Simulation summary

In experiments on EuB6 (Pm-3m), a = 4.182 Å (CaB6 type). We ran r²SCAN+rVV10 on europium hexaboride in No. 221 and found that its a-axis length is 4.145 Å. Experiment gives Ni3Nb (Pmmn) a = 4.26, b = 5.116, c = 4.565 Å (diffraction, on the paper's own axes). We ran revPBE+D3 on D0a Ni$_3$Nb and found that its a-axis length is 4.182 Å, its cell length b is 5.035 Å and its lattice constant c is 4.481 Å. In experiments on KCoF3 (Pm-3m), a = 4.069 Å (perovskite, 298 K, cubic or pseudocubic cell). When perovskite KCoF3 in Pm-3m is calculated with vdW-DF3-opt2, the a-axis length is 4.053 Å. Measurements on SnCuRh2 (Fm-3m) find a = 6.146 Å (diffraction). We ran r²SCAN+rVV10 on L21 SnCuRh$_2$ and found that its a-axis length is 6.131 Å. When Ni2P (P-62m) is measured, a = 5.864 Å (Fe2P type, annealed at 850 C, XRD). When Ni2P in P-62m is calculated with AM05, the a-axis length is 5.793 Å and the lattice constant c is 3.311 Å. Experiment gives PbFeO4B (Pnma) a = 6.984, b = 5.974, c = 8.345 Å (diffraction, on the paper's own axes). When PbFeO$_4$B in No. 62 is calculated with r2SCAN meta-GGA, the a-axis length is 7.074 Å, the cell length b is 5.977 Å and the lattice constant c is 8.370 Å. In experiments on Ta (Im-3m), a = 3.303 Å (cubic). We ran optB86b-vdW on bcc tantalum and found that its a-axis length is 3.295 Å. Experiment gives PbMoO4 (I41/a) a = 5.436 Å (tetragonal). When scheelite-type lead molybdate is calculated with optB88-vdW, the a-axis length is 5.474 Å and the lattice constant c is 12.160 Å. When PbTl4Te3 (I4/mcm) is measured, a = 8.84, c = 13.06 Å (tetragonal). When PbTl$_4$Te$_3$ in No. 140 is calculated with r²SCAN0, the a-axis length is 8.940 Å and the lattice constant c is 13.330 Å. When Bi$_4$O$_9$B$_2$ in No. 14 is calculated with r²SCAN+D4, the a-axis length is 11.096 Å, the cell length b is 6.597 Å, the lattice constant c is 11.045 Å and the interaxial angle β is 91.02 degrees. In the lab, Sr2CdGe2OS6 (P-421m) shows a = 9.592 Å (tetragonal). We ran HSE06+D3 on Sr2CdGe2OS6 in P-421m and found that its a-axis length is 9.530 Å and its lattice constant c is 6.140 Å. Experimentally, Ru2Gd (P63/mmc) has a = 5.271, c = 8.904 Å (MgZn2 type). When MgZn2-type Ru$_2$Gd is calculated with r²SCAN+rVV10, the a-axis length is 5.245 Å and the lattice constant c is 8.908 Å. When LiInTe2 (I-42d) is measured, a = 6.398, c = 12.46 Å (chalcopyrite). We ran r²SCANh on chalcopyrite lithium indium telluride in No. 122 and found that its a-axis length is 6.471 Å and its lattice constant c is 12.647 Å. As measured, ZrSiS (P4/nmm) has a = 3.55, c = 8.07 Å (PbFCl type, X-ray diffraction). When zirconium silicon sulfide in No. 129 is calculated with BEEF-vdW, the a-axis length is 3.553 Å and the lattice constant c is 8.181 Å. Experiment gives HfMn2 (P63/mmc) a = 5.007, c = 8.237 Å (MgZn2 type (C14)). We ran vdW-DF-cx on C14 HfMn2 in P63/mmc and found that its a-axis length is 4.836 Å and its lattice constant c is 8.046 Å. Experiment gives Fe4LaSb12 (Im-3) a = 9.139 Å (filled skutterudite). When filled skutterudite Fe$_4$LaSb$_{12}$ is calculated with AM05, the a-axis length is 9.037 Å. Measurements on FeSO4 (Pnma) find a = 8.704, b = 6.801, c = 4.787 Å (293 K, diffraction, on the paper's own axes). When β-ferrous sulfate is calculated with rVV10, the a-axis length is 8.802 Å, the cell length b is 6.802 Å and the lattice constant c is 4.829 Å. Experiment gives TiAl3 (I4/mmm) a = 3.848, c = 8.596 Å. When D022 titanium trialuminide is calculated with optB86b-vdW, the a-axis length is 3.831 Å and the lattice constant c is 8.595 Å. Experimentally, Cr5TlSe8 (C2/m) has a = 18.699, b = 3.594, c = 8.942 Å (diffraction, on the paper's own axes). When pseudo-hollandite Cr$_5$TlSe$_8$ is calculated with PBE+D3 (remark: D3 may have made this false), the a-axis length is 18.390 Å, the cell length b is 3.653 Å, the lattice constant c is 9.023 Å and the interaxial angle β is 104.07 degrees. Measurements on Sb2Te3 (R-3m) find a = 4.25, c = 30.4 Å (tetradymite type, hexagonal axes). We ran AM05 on rhombohedral antimony telluride in No. 166 and found that its a-axis length is 4.265 Å and its lattice constant c is 32.037 Å. Measurements on Ga2Sn2S5 (Pna21) find a = 12.41, b = 6.22, c = 10.88 Å (diffraction, on the paper's own axes). We ran DFT (PBEsol) on Ga2Sn2S5 in Pna21 and found that its a-axis length is 12.344 Å, its cell length b is 6.203 Å and its lattice constant c is 10.758 Å. Experimentally, ZnNa2Ge2Se6 (I4/mcm) has a = 7.757, c = 18.734 Å (293 K, diffraction). When ZnNa$_2$Ge$_2$Se$_6$ in No. 140 is calculated with LAK, the a-axis length is 7.967 Å and the lattice constant c is 19.163 Å. When Cd2EuP2 (P-3m1) is measured, a = 4.324, c = 7.179 Å (powder X-ray diffraction). When trigonal Cd2EuP2 in P-3m1 is calculated with r²SCAN+rVV10, the a-axis length is 4.315 Å and the lattice constant c is 7.056 Å. In the lab, CrF3 (R-3c) shows a = 4.986, c = 13.214 Å (time-of-flight neutron powder diffraction). We ran MS2 on chromium(III) fluoride in No. 167 and found that its a-axis length is 4.996 Å and its lattice constant c is 13.245 Å.